DFT results

r²SCAN run on Sr4Ga2HfWO12 (P4/m, tetragonal) finished: volume = 12 Å³/atom
r²SCAN run on Fe4SiAs2 (I4/mcm, tetragonal) finished: volume = 13 Å³/atom
r²SCAN run on NiCu2Zn2 (I4/mmm, tetragonal) finished: volume = 12 Å³/atom
HSE run on La24V7O45(BO3) (Pm, monoclinic) finished: volume = 16 Å³/atom
r2SCANh run on Cd15SnGe8Si8P32 (P-4) finished: volume = 22 Å³/atom
r²SCAN run on La3GaOS5 (Pnma, orthorhombic) finished: volume = 22 Å³/atom; vs measured: volume 21.67 Å³/atom (diffraction)
r²SCAN run on BaPdCd2 (Cmcm) finished: volume = 26 Å³/atom
HSEsol run on YMgReN4 (P4122, tetragonal) finished: volume = 12 Å³/atom
r²SCAN run on CaLuSi2 (Pmmn, orthorhombic) finished: volume = 22 Å³/atom
r2SCAN+rVV10 run on RbSn30MoSe32 (P1) finished: volume = 27 Å³/atom
r²SCAN run on IrSiAsP (P21) finished: volume = 17 Å³/atom
r²SCAN run on potassium fluoride (F-43m, cubic) finished: volume = 25 Å³/atom; vs measured: KF (Fm-3m): volume 19.11 Å³/atom (diffraction)
r²SCAN run on Y5TaWO12 (P-1, triclinic) finished: volume = 13 Å³/atom
r²SCAN run on Ca3InTe4 (Pm-3m, cubic) finished: volume = 32 Å³/atom
r2SCAN+rVV10 run on Ta2Te3 (R-3m, rhombohedral) finished: volume = 25 Å³/atom; vs measured: Ta2Te3 (C2/m): volume 25.83 Å³/atom (diffraction)
r2SCAN+U+rVV10 run on AgMnVO4 (Pnma) finished: volume = 12 Å³/atom